DFT-PBEsol gives CrMoCN in P3m1 a volume of 9.0 Å³ per atom.
PET-OMat-S (machine-learned potential) gives Fe₃RuP₄ in C2 a volume of 12.2 Å³ per atom.
DFT-PBEsol gives Sr₂YAgSe₄ in P2/m a volume of 26.3 Å³ per atom.
SevenNet-0 (machine-learned potential) gives FePt₃Ni₃ in Cm a volume of 13.0 Å³ per atom.
r²SCAN+D3(BJ) predicts that TaW₂S₄Te₂ in Cm has a volume of 21.0 Å³ per atom.
r²SCAN+D3(BJ) gives NaCd4As3 in R-3m a volume of 23.9 Å³ per atom. Measurements on NaCd4As3 (R-3m) find a volume of 24.12 Å³/atom (200 K, diffraction).
DFT-PBEsol predicts that HfTaW₂Si₄C₈ in Cm has a volume of 12.0 Å³ per atom.
DFT-r2SCAN gives IrRhPt₄Al₈ in P2/m a volume of 15.1 Å³ per atom.